Computed values

IrLiO2 (#166) | hybrid DFT (HSE06) (remark: without LO-TO splitting) | highest-frequency Γ mode without LO–TO splitting 540 cm⁻¹
LaMg2As2 (#164) | hybrid DFT (HSE06) (remark: without LO-TO splitting) | highest-frequency Γ mode without LO–TO splitting 276 cm⁻¹
MgSiO3 (Ibam), +1.12% shear strain between [001] and [010] | DFT (r2SCAN) (remark: without LO-TO splitting) | highest-frequency Γ mode without LO–TO splitting 1123 cm⁻¹ [experiment: unstrained MgSiO3 (R-3): highest zone-centre phonon 802 cm⁻¹ (powder, 293 K, Raman spectroscopy)]
BiNaK2 (#194) | DFT-PBEsol (remark: without LO-TO splitting) | highest-frequency Γ mode without LO–TO splitting 146 cm⁻¹
2H-BaNiO3 (P63/mmc), +1.5% biaxial strain in the (10-10) plane, other dimensions held | DFT-PBEsol (remark: without LO-TO splitting) | highest-frequency Γ mode without LO–TO splitting 623 cm⁻¹
CdAgBi (P63mc) | DFT (r2SCAN) (remark: without LO-TO splitting) | highest-frequency Γ mode without LO–TO splitting 115 cm⁻¹
ZnIn4N4S (R3m), +2% biaxial strain in the (0001) plane | PET-OMAD-S (machine-learned potential) (remark: without LO-TO splitting) | highest-frequency Γ mode without LO–TO splitting 566 cm⁻¹
Ga2LaBaGe2 (#164) | PET-OMat-S (machine-learned potential) (remark: without LO-TO splitting) | highest-frequency Γ mode without LO–TO splitting 225 cm⁻¹
GeSi2 (P-3m1) | DFT-PBEsol (remark: without LO-TO splitting) | highest-frequency Γ mode without LO–TO splitting 487 cm⁻¹
Al3GaSc2 (#166) | MACE-MPA-0 (machine-learned potential) (remark: without LO-TO splitting) | highest-frequency Γ mode without LO–TO splitting 401 cm⁻¹
SnPt5Sb (#123) | hybrid DFT (HSE06) (remark: without LO-TO splitting) | highest-frequency Γ mode without LO–TO splitting 210 cm⁻¹
Ta2S5 (Cmmm) | hybrid DFT (HSE06) (remark: without LO-TO splitting) | highest-frequency Γ mode without LO–TO splitting 407 cm⁻¹
Y3As2Bi (#164), ε_biax = +1.6% in the (0001) plane, all other strains zero | hybrid DFT (HSE06) (remark: without LO-TO splitting) | highest-frequency Γ mode without LO–TO splitting 201 cm⁻¹
Ac2O3 (P-3m1) | DFT (r2SCAN) (remark: without LO-TO splitting) | highest-frequency Γ mode without LO–TO splitting 420 cm⁻¹
Zn5MgTe6 (#156), (10-10) biaxial strain, ε = +1.6% | DFT (r2SCAN) (remark: without LO-TO splitting) | highest-frequency Γ mode without LO–TO splitting 279 cm⁻¹
TlLi2SbBr6 (#148) | optB88-vdW (remark: without LO-TO splitting) | highest-frequency Γ mode without LO–TO splitting 252 cm⁻¹